First-principles data

With GGA-PBEsol, we obtain for tetragonal LiYTe2 in I41/amd a cell volume per atom of 27.7 Å³ per atom.
With LDA (VWN), we obtain for trigonal ordered W0.75Mo0.25N in P3m1 a DOS near EF (about ±0.2 eV) of 0.623 states/eV per atom.
With GGA-PBEsol, we obtain for tetragonal Ti2PdNi3Al2 in P-4m2 ([001]–[100] shear strain: +1.5%) (remark: without LO-TO splitting) a top zone-centre optical mode of 348 cm^-1.
With PET-MAD-S 1.6 (machine-learned potential), we obtain for rock-salt NbC in Fm-3m (+0.75% uniaxial strain along [111]) a cell volume per atom of 11.4 Å³ per atom. When unstrained NbC (Fm-3m) is measured, the volume is 11.16 Å³/atom (diffraction).
Calculations on CdZn3O4 in P-43m with r²SCAN (remark: without LO-TO splitting) yield a top zone-centre optical mode of 526 cm^-1.
With GGA-PBEsol, we obtain for Al2LaInSi in I4mm (remark: without LO-TO splitting) a top zone-centre optical mode of 312 cm^-1.
With TASK, we obtain for orthorhombic magnesium germanium arsenide in Pna21 a directionally averaged hole effective mass (harmonic mean) of 0.333 m₀.
With r²SCAN, we obtain for CuAl2-type iron digermanide (-0.8% axial strain in the [001] direction) a calculated band gap Eg of 0.00 eV. Measurements on unstrained FeGe2 (I4/mcm) find a band gap of 0 eV (metallic, no gap).
Calculations on monoclinic ordered KAuSe0.75S0.25 in Pm with GGA-PBEsol yield a longitudinal sound speed in the polycrystalline material of 1.672 km s⁻¹, a polycrystalline shear wave velocity of 0.832 km s⁻¹ and an elastic-constant Debye temperature TD of 87.28 K.
Calculations on tetragonal Ti3Fe2In in P4/mmm with GGA-PBEsol yield a calculated band gap Eg of 0.00 eV.
With vdW-DF3-opt1, we obtain for orthorhombic Mg2CuIn in Cmmm a DOS near EF (about ±0.2 eV) of 0.290 states/eV per atom and a mean carrier speed at the Fermi energy of 10.17 10⁵ m/s.
Calculations on orthorhombic La2CuAuZn4SnGe in Amm2 with HSE06 yield a DOS near EF (about ±0.4 eV) of 0.335 states/eV per atom, a maximum zone-centre vibrational frequency of the computational cell of 238.7 cm^-1 and an enthalpy of mixing ΔH_mix from the Amm2 end members La2CuAuZn4Ge2 and La2CuAuZn4Sn2 of -0.044 meV per atom.
With PBEsol on HSE06 bands + SOC, we obtain for monoclinic AlBN2 in Pm (+1.5% biaxial strain parallel to (100)) (remark: doubtful) an electron mobility μ⊥ (perpendicular to the strained plane, T = 300 K) of 84.86 cm² V⁻¹ s⁻¹.
Calculations on monoclinic Mg6Hf2ZrIn3 in C2/m (pressurized to 8 GPa) with LDA yield a DOS near EF (about ±0.4 eV) of 0.427 states/eV per atom.
With LDA, we obtain for monoclinic Pd5Ge in C2/m (in the unit cell of Ni5Ge) a DOS near EF (about ±0.2 eV) of 0.577 states/eV per atom.
With r²SCAN-L, we obtain for tetragonal Zr2TiAu in P4/mmm (+1.6% biaxial strain parallel to (100)) a calculated band gap Eg of 0.00 eV.
Calculations on rhombohedral ordered Mg0.2Cd0.8S in R3m with PBE0 yield a calculated minimum direct band gap of 3.024 eV, a VRH shear modulus G of 19.18 GPa, an E_VRH of 51.98 GPa, an elastic stiffness coefficient c11 of 91.66 GPa, an elastic stiffness coefficient c12 of 46.91 GPa and an elastic stiffness coefficient c13 of 41.01 GPa.
With HSE06+BSE, we obtain for anatase titanium dioxide ([001]–[100] shear strain: +4.5%) an electron–hole binding energy of the lowest direct excitonic state of 0.359 eV, an excitation energy of the lowest-lying bright excitonic state of 3.599 eV and a refractive index n at 589 nm with electron-hole interaction of 2.587. Experimentally, TiO2 (I41/amd) has an exciton binding of 0.18 eV (for the direct exciton, relative to the direct gap, at 20 K, by photoemission and ellipsometry, on an n-doped single crystal). Experimentally, unstrained TiO2 (anatase, I41/amd) has a refractive index of 2.55 (in air).
With GGA-PBEsol, we obtain for orthorhombic ordered In0.5Al0.5P0.5As0.5 in Pmm2 (+1% biaxial strain parallel to (001)) a wavenumber of the lowest-lying optical phonon at the Brillouin zone centre (negative if imaginary) of 78.12 cm^-1, an average lattice thermal conductivity at room temperature of 24.68 W/m-K and a directionally averaged lattice thermal conductivity at room temperature without isotope scattering of 24.74 W/m-K.
Calculations on tetragonal RhPt in P4/nmm with GGA-PBEsol yield a DOS near EF (about ±0.2 eV) of 1.637 states/eV per atom, a mean carrier speed at the Fermi energy of 3.481 10⁵ m/s, a VRH shear modulus G of 121.9 GPa, an E_VRH of 321.1 GPa, an elastic stiffness coefficient c11 of 487.4 GPa and an elastic stiffness coefficient c12 of 171.3 GPa.
Calculations on rhombohedral SrSb2SnO6 in R3 with GGA-PBEsol yield a total (electronic + ionic) dielectric constant of 9.5.
With MS-PBEl, we obtain for monoclinic Sr2MgAlIn2 in Cm a DOS near EF (about ±0.2 eV) of 0.407 states/eV per atom.
Calculations on tetragonal Ca4Sc2Ga4O13 in I-42m with GGA-PBEsol yield an orientationally averaged electronic relative permittivity εr,∞ of 3.126, a long-wavelength index of refraction (isotropic average) of 1.768 and a double refraction (ne − no) of -0.003.
Calculations on tetragonal Zr4AlSn in I422 with LDA yield a DOS near EF (about ±0.2 eV) of 0.800 states/eV per atom.